| Crystal | Symmetry | Case | Method | Average volume per atom [Å³/atom] | measured |
|---|---|---|---|---|---|
| stannite copper cadmium tin sulfide | I4̄2m, #121 | - | GGA-PBEsol | 20.7 | - |
| Ta3In | P4/mmm | +1.6% uniaxial strain along [001] | GGA-PBEsol | 18.5 | - |
| cubic perovskite rubidium tantalate | - | - | r²SCAN | 13.2 | RbTaO3 (C2/m): volume 16.53 Å³/atom (diffraction) |
| Nb₅Ru | Cmmm, #65 | - | HSE | 16.9 | - |